Calculated properties

formula; symmetry; system; functional; E_vac − E_VBM [eV]; experimental value
monoclinic zirconium(IV) selenide(100) slab; P2_1/c; 6.4 Å thick film; PBEsol; 5.13; ZrSe2 (P-3m1): ionisation energy = 6.12 eV (single crystal, (001) face, photoemission)